WCrNi (Imma) (+1% biaxial strain in the (010) plane) was studied in optPBE-vdW, where its V/N equals 12.9 Å3/atom. Within DFT (LDA), the Hf-Ga compound Hf$_3$Ga$_2$ (P4/mbm) is found to have a V/N of 18.1 Å3/atom. Within DFT (r2SCAN), the Li-Mg-Sn compound Li$_2$MgSn (F$\bar{4}$3m) is found to have a V/N of 19.5 Å3/atom. C$_{20}$H$_8$S$_2$ (P2$_1$/c) was studied in r²SCAN+D3(BJ), where its V/N equals 10.5 Å3/atom. In experiments on C20H8S2 (P21/c), the volume is 10.75 Å³/atom (173 K, diffraction). Fe$_4$Ge$_3$Si (Cm) (spin polarisation off) was studied in DFT (PBEsol), where its V/N equals 12.5 Å3/atom. the Ta-Zr-Fe compound Ta$_3$Zr$_2$Fe$_2$ (C2/m) (+1.2% biaxial strain parallel to (001)) was studied in DFT (PBEsol), where its V/N equals 17.1 Å3/atom. Within DFT (r2SCAN), In4AlAsSb4 (R3m) (-0.5% biaxial strain in the (0001) plane) is found to have a V/N of 32.4 Å3/atom. Ag$_2$CuPS$_4$ (Ama2) was studied in MACE-MPA-0 (machine-learned potential), where its V/N equals 20.5 Å3/atom. Within AM05, Cu$_4$GeS$_6$Si (P1) is found to have a V/N of 17.8 Å3/atom. the Fe-Co-Ga compound FeCo$_2$Ga (P4/mmm) was studied in DFT (PBEsol), where its V/N equals 11.2 Å3/atom. Measurements on FeCo2Ga (Fm-3m) find a volume of 11.80 Å³/atom (diffraction). the Y-Zr-Rh compound Y$_3$ZrRh$_4$ (P4/mmm) (+2% biaxial strain parallel to (001)) was studied in DFT (PBEsol), where its V/N equals 19.2 Å3/atom. Within r²SCAN+SOC, the Y-Cu-Zn-Ga compound Y$_2$CuZn$_4$Ga$_3$ (P$\bar{4}$m2) (+1% biaxial strain parallel to (100)) is found to have a V/N of 17.8 Å3/atom.